Calculated properties

Mg3ZrTi2N6 (space group C2/m, no. 12); r²SCAN; shear modulus: 152 GPa; modulus of elasticity: 366 GPa; ν: 0.20; D_calc: 4.60 g/cm3; inverse volume compressibility: 204 GPa; elastic anisotropy index Aᵁ: 0.37
BaO (space group Pm-3n, no. 223); r2SCAN+rVV10; shear modulus: 6.0 GPa; modulus of elasticity: 17.2 GPa; ν: 0.44; D_calc: 3.96 g/cm3; inverse volume compressibility: 45.0 GPa; elastic anisotropy index Aᵁ: 3.5 [measured: BaO (6-coordinated, Fm-3m): bulk modulus 66.2 GPa; BaO (Fm-3m): Poisson's ratio 0.297 (isotropic average of measured elastic constants); BaO (cubic, Fm-3m): shear modulus 36 GPa (single crystal, 298 K, Hill average from single-crystal moduli), density 5.992 g/cm³ (single crystal, 298 K)]
La3CuSiSe7 (space group P6_3, no. 173); r2SCAN+rVV10; shear modulus: 31.3 GPa; modulus of elasticity: 79.8 GPa; ν: 0.28; D_calc: 5.81 g/cm3; inverse volume compressibility: 59.3 GPa; elastic anisotropy index Aᵁ: 0.03 [measured: density 5.836 g/cm³ (hexagonal, calculated from X-ray cell)]
C14H18N2O (space group P-1, no. 2); r2SCAN+rVV10; shear modulus: 5.0 GPa; modulus of elasticity: 13.1 GPa; ν: 0.31; D_calc: 1.31 g/cm3; inverse volume compressibility: 10.9 GPa; elastic anisotropy index Aᵁ: 3.2
ZrFe4Sn (space group F-43m, no. 216); r²SCAN; shear modulus: 55.9 GPa; modulus of elasticity: 145 GPa; ν: 0.30; D_calc: 8.00 g/cm3; inverse volume compressibility: 120 GPa; elastic anisotropy index Aᵁ: 1.0
BaZr4Te8 (space group R-3m, no. 166); r2SCAN+rVV10; shear modulus: 18.0 GPa; modulus of elasticity: 44.5 GPa; ν: 0.24; D_calc: 5.43 g/cm3; inverse volume compressibility: 26.0 GPa; elastic anisotropy index Aᵁ: 1.6
Ta4MoS8 (space group P6_3/mmc, no. 194); r²SCAN; shear modulus: 72.0 GPa; modulus of elasticity: 174 GPa; ν: 0.21; D_calc: 7.54 g/cm3; inverse volume compressibility: 97.2 GPa; elastic anisotropy index Aᵁ: 0.17
Sr3In4Ga2 (space group C2/m, no. 12); r²SCAN; shear modulus: 26.5 GPa; modulus of elasticity: 64.8 GPa; ν: 0.22; D_calc: 5.53 g/cm3; inverse volume compressibility: 37.8 GPa; elastic anisotropy index Aᵁ: 0.53
SrNiIrO6 (space group P312, no. 149); r2SCAN+U; shear modulus: 48.2 GPa; modulus of elasticity: 126 GPa; ν: 0.31; D_calc: 6.13 g/cm3; inverse volume compressibility: 106 GPa; elastic anisotropy index Aᵁ: 0.81
SrWO4 (space group P4/nbm, no. 125); r²SCAN; shear modulus: 36.5 GPa; modulus of elasticity: 93.6 GPa; ν: 0.28; D_calc: 6.38 g/cm3; inverse volume compressibility: 68.6 GPa; elastic anisotropy index Aᵁ: 0.86 [measured: SrWO4 (scheelite, I41/a): density 6.35 g/cm³ (calculated from X-ray cell), bulk modulus 63 GPa (powder, ADXRD in diamond-anvil cell)]
CrTiSbO6 (space group P4_2nm, no. 102); r2SCAN+U; shear modulus: 115 GPa; modulus of elasticity: 294 GPa; ν: 0.28; D_calc: 5.47 g/cm3; inverse volume compressibility: 221 GPa; elastic anisotropy index Aᵁ: 1.5
ThAgPO (space group P4/nmm, no. 129); r²SCAN; shear modulus: 65.9 GPa; modulus of elasticity: 168 GPa; ν: 0.28; D_calc: 9.20 g/cm3; inverse volume compressibility: 123 GPa; elastic anisotropy index Aᵁ: 0.27
β-KBiP2Se6; r2SCAN+rVV10; shear modulus: 11.3 GPa; modulus of elasticity: 28.9 GPa; ν: 0.27; D_calc: 4.82 g/cm3; inverse volume compressibility: 21.2 GPa; elastic anisotropy index Aᵁ: 0.58
Na4UMo4O16 (space group I4_1/a, no. 88); r2SCAN+U; shear modulus: 19.5 GPa; modulus of elasticity: 51.5 GPa; ν: 0.32; D_calc: 4.25 g/cm3; inverse volume compressibility: 47.2 GPa; elastic anisotropy index Aᵁ: 0.28
BiMn3O8 (space group P4332); r2SCAN+U; shear modulus: 59.7 GPa; modulus of elasticity: 149 GPa; ν: 0.24; D_calc: 5.48 g/cm3; inverse volume compressibility: 97.0 GPa; elastic anisotropy index Aᵁ: 0.65
Mg2CrPd9 (space group P4/mmm); r²SCAN; shear modulus: 49.2 GPa; modulus of elasticity: 133 GPa; ν: 0.35; D_calc: 9.74 g/cm3; inverse volume compressibility: 151 GPa; elastic anisotropy index Aᵁ: 1.3
TiSb (space group P2_13, no. 198); r²SCAN; shear modulus: 58.0 GPa; modulus of elasticity: 148 GPa; ν: 0.28; D_calc: 7.18 g/cm3; inverse volume compressibility: 111 GPa; elastic anisotropy index Aᵁ: 0.20
Sc4ZrCu5 (space group P4/mmm, no. 123); r²SCAN; shear modulus: 42.6 GPa; modulus of elasticity: 112 GPa; ν: 0.31; D_calc: 5.75 g/cm3; inverse volume compressibility: 101 GPa; elastic anisotropy index Aᵁ: 0.11
C14H20CoN18S2 (space group P-1, no. 2); r2SCAN+rVV10; shear modulus: 6.5 GPa; modulus of elasticity: 16.9 GPa; ν: 0.30; D_calc: 1.65 g/cm3; inverse volume compressibility: 11.8 GPa; elastic anisotropy index Aᵁ: 2.1
Pd3SbAs (space group C2/m, no. 12); r²SCAN; shear modulus: 28.4 GPa; modulus of elasticity: 78.5 GPa; ν: 0.38; D_calc: 9.48 g/cm3; inverse volume compressibility: 107 GPa; elastic anisotropy index Aᵁ: 3.0
Ca3Zn2Ge2 (space group C2/m, no. 12); r²SCAN; shear modulus: 31.4 GPa; modulus of elasticity: 77.2 GPa; ν: 0.23; D_calc: 4.04 g/cm3; inverse volume compressibility: 45.0 GPa; elastic anisotropy index Aᵁ: 0.78
SrRhCuIn (space group R3m, no. 160); r²SCAN; shear modulus: 22.4 GPa; modulus of elasticity: 59.6 GPa; ν: 0.33; D_calc: 6.52 g/cm3; inverse volume compressibility: 54.1 GPa; elastic anisotropy index Aᵁ: 1.7
C14H11ClN2OS (space group P-1, no. 2); r2SCAN+rVV10; shear modulus: 5.3 GPa; modulus of elasticity: 14.0 GPa; ν: 0.31; D_calc: 1.54 g/cm3; inverse volume compressibility: 11.3 GPa; elastic anisotropy index Aᵁ: 3.3
Nb3Au2N (space group P4_132, no. 213); r²SCAN; shear modulus: 96.9 GPa; modulus of elasticity: 255 GPa; ν: 0.32; D_calc: 12.6 g/cm3; inverse volume compressibility: 230 GPa; elastic anisotropy index Aᵁ: 0.01